* KAgTe (space group P4/nmm): HSEsol computed energy band gap 1.54 eV
* YbFe₂Si₂ (space group I4/mmm): r2SCAN computed energy band gap 0.00 eV
* Li₂BeH₄ (space group P2₁/c): DD-RSH-CAM computed energy band gap 7.21 eV
* KReN₂ (space group R3̄m): HSE06 computed energy band gap 0.46 eV
* Be₂AlCl₃F₄ (space group Fmmm): r2SCAN computed energy band gap 6.34 eV
* pyroxene NaMnGe₂O₆: PBEsol computed energy band gap 0.67 eV
* BeV₂O₆ (space group C2): HSE06 computed energy band gap 4.00 eV
* Nb₂Re₂N₃ (space group P6₃/mmc): PBE computed energy band gap 0.00 eV
* SrClF (space group I41md): r2SCAN computed energy band gap 5.97 eV
* Y₃BiO₄Br₄ (space group P4mm): r2SCAN computed energy band gap 3.87 eV
* Tl₂SeO₄ (space group P3̄m1): HSE06 computed energy band gap 4.03 eV
* Cs₃InH₆ (space group C2/m): r2SCAN computed energy band gap 2.43 eV
* rosiaite-type SrSb₂O₆: evGW0 computed energy band gap 5.78 eV; vs lab value: band gap = 5.0 eV (powder, optical)
* Cs₃TaS₄ (space group Pnma): r²SCANh computed energy band gap 3.94 eV
* TbHg₃ (space group P6₃/mmc): PBE (remark: 4f levels left out) computed energy band gap 0.00 eV
* Cu₂Te (space group P3̄m1): HSE06 computed energy band gap 0.52 eV; vs lab value: Cu2Te (phase not stated): optical gap = 1.08 eV